DFT results

- triclinic TlMoCl<sub>4</sub> (P-1): r2SCAN+rVV10 crystal density 5.03 g/cm^3, energy of cohesion 3.53 eV per atom
- cubic RbKSe (F-43m): r2SCAN+rVV10 computed minimum direct band gap 2.53 eV
- orthorhombic Ti<sub>3</sub>Co<sub>4</sub>Si<sub>4</sub> (Immm): DFT (PBE) net magnetization 0.0 Bohr magnetons per atom
- hexagonal Sr<sub>3</sub>CoO<sub>3</sub>I<sub>2</sub> (P-6m2): r2SCAN+U crystal density 4.81 g/cm^3, ΔE vs. competing phases 21 meV per atom
- monoclinic LaPtAl (P2<sub>1</sub>/m): r2SCAN meta-GGA crystal density 9.12 g/cm^3, ΔE vs. competing phases 14 meV per atom, energy of cohesion 5.51 eV per atom, total DOS at the Fermi energy 0.45 per eV per atom
- tetragonal MnOs (I4<sub>1</sub>/amd): r2SCAN meta-GGA largest site-resolved magnetic moment 3.17 μB, magnetisation μ<sub>0M</sub> 0.00 T, magnitude of the spin polarisation P at the Fermi energy 0.0 %, energy gain of the FM state over the most stable alternative spin configuration -250 meV per magnetic atom
- Mg2InTaO6 (R3): r2SCAN meta-GGA net magnetization 0.0 Bohr magnetons per atom
- monoclinic NaV<sub>2</sub>O<sub>4</sub> (C2/m): r2SCAN meta-GGA (remark: the magnetic order is undecided) net magnetization 0.4 Bohr magnetons per atom
- orthorhombic Ca<sub>2</sub>CrO<sub>4</sub> (Cmce): r2SCAN+U atomic volume 12 Å³ per atom
- tetragonal YNiTe (P4/nmm): DFT (PBE) atomic volume 21 Å³ per atom
- monoclinic Rb<sub>3</sub>AcBr<sub>6</sub> (P2<sub>1</sub>/c): r2SCAN+rVV10 atomic volume 41 Å³ per atom
- FeRuTe₄ (P2/m, No. 10): r2SCAN meta-GGA computed energy band gap 0.4 eV
- spinel Y<sub>2</sub>CdSe<sub>4</sub>: r2SCAN+rVV10 crystal density 5.05 g/cm^3, ΔE vs. competing phases 3 meV per atom, energy of cohesion 4.74 eV per atom
- alpha-NaHg: r2SCAN meta-GGA E<sub>f</sub> -0.3 eV per atom; vs expt.: formation enthalpy -42.6 kJ/mol (298 K)
- rhombohedral La<sub>2</sub>GeBr<sub>2</sub> (R-3m): r2SCAN+rVV10 net magnetization 0.0 Bohr magnetons per atom
- monoclinic TiSnF<sub>8</sub> (P2/c): r2SCAN+rVV10 crystal density 3.97 g/cm^3, energy of cohesion 4.68 eV per atom
- orthorhombic Na<sub>2</sub>CdO<sub>2</sub> (Pnma): r2SCAN meta-GGA atomic volume 14 Å³ per atom
- alpha-CsReO4 (I41/amd): HSE06 hybrid DFT computed minimum direct band gap 5.70 eV
- triclinic Tm<sub>4</sub>Nb<sub>2</sub>O<sub>11</sub> (P1): DFT (PBE) atomic volume 12 Å³ per atom
- Fe3Ni (Fm-3m): DFT (PBE) E<sub>f</sub> 0.0 eV per atom
- tetragonal Cu<sub>3</sub>SnS<sub>4</sub>: DFT-LDA net magnetization 0.0 Bohr magnetons per atom
- hexagonal PbCdSe<sub>2</sub> (P6<sub>3</sub>mc): a Pourbaix diagram (r2SCAN+rVV10, with tabulated energies of ions and oxides) highest energy above the Pourbaix hull at pH 13 for potentials from −0.7 to 0.7 V 0.65 eV per atom
- B33 ZrCo: r2SCAN meta-GGA crystal density 7.60 g/cm^3, ΔE vs. competing phases 106 meV per atom, energy of cohesion 5.42 eV per atom, total DOS at the Fermi energy 0.68 per eV per atom; vs expt.: ZrCo (Pm-3m): density 7.7 g/cm³
- orthorhombic CaBi<sub>2</sub> (Cmcm): r2SCAN, from the elastic constants longitudinal elastic wave velocity of the polycrystalline aggregate 2.75 km s⁻¹, shear-wave speed in the polycrystal 1.46 km s⁻¹, Debye temperature θ<sub>D</sub> calculated from elastic constants 152 K; vs expt.: Debye temperature 157 K (orthorhombic ZrSi2 type, single crystal, calorimetric, low-temperature specific heat in 500 Oe)